Simulation summary

ZrCrMnOs (space group I-4m2), on the lattice of ZrMoMnOs; PBE; mean NN distance 2.733 Å; Cr-site bond length averaged over the 8 nearest neighbours 2.733 Å
Ni4GeSi3 (space group R3), +1% biaxial strain in the (0001) plane; PBEsol; strain along the (0001) plane normal -1.077 %
YSc$_2$In$_3$N$_6$ (space group Imm2, No. 44); PBEsol; effective mass of electrons 0.26 m0
B2 CoHf (space group Pm-3m); RPBE; mean density of states in a window of roughly ±0.2 eV centred on E$_F$ 0.663 states/eV per atom; ⟨v$_F$⟩ 4.093 10⁵ m/s; spin polarization near the Fermi level 24.24 %; largest on-site spin moment 1.020 Bohr magnetons
Ca$_2$WMoO$_8$ (space group C2, No. 5), +1% biaxial strain in the (010) plane, other dimensions held; PBE (remark: doubtful); effective mass of electrons 4.45 m0
rock-salt HgS (space group Fm-3m); r²SCAN+D4 (remark: doubtful: it includes the strain energy of another functional's geometry); energy difference ΔE with respect to the P3221 phase 154.7 meV/atom
Fe$_2$Au$_3$Ni$_3$ (space group P$\bar{4}$m2, No. 115); MACE-MPA-0 (machine-learned potential); volume per atom 14.0 A^3/atom
LuOs$_3$B$_2$ (space group P6/mmm, No. 191), -0.8% biaxial strain in the (10-10) plane; r2SCAN; c 2.987 Å; mass density 16.35 g/cm3; mean NN distance 2.312 Å; shortest B nearest-neighbour distance 2.178 Å; d$_{max}$ from B to its first coordination shell 2.178 Å; strain along the (10$\bar{1}$0) plane normal 0.765 %; vs lab value: unstrained LuOs3B2 (hexagonal CeCo3B2 type, P6/mmm): a = 5.457, c = 3.052 Å
CdCoO$_2$ (space group Pmc2$_1$, No. 26), spins alternating (100) planes; PBE+U; mean density of states in a window of roughly ±0.4 eV centred on E$_F$ 0.111 states/eV per atom; largest on-site spin moment 2.552 Bohr magnetons
NiAl$_2$ (space group Fm$\bar{3}$m, No. 225); r2SCAN (remark: without LO-TO splitting); highest phonon wavenumber at q = 0 (without LO–TO splitting) 319 cm-1
double perovskite Cs2AgSbCl6 (space group Fm-3m), -3% uniaxial strain along [001]; PBE; volume per atom 31.7 A^3/atom; vs lab value: unstrained Cs2AgSbCl6 (Fm-3m): volume = 30.32 Å³/atom (213 K, diffraction)
SnGeSi14 (space group P-42m), -3% uniaxial strain along [100]; PBEsol; c 11.13 Å; mass density 2.930 g/cm3; mean NN distance 2.366 Å; shortest Ge nearest-neighbour distance 2.376 Å; d$_{max}$ from Ge to its first coordination shell 2.376 Å; average transverse strain 0.918 %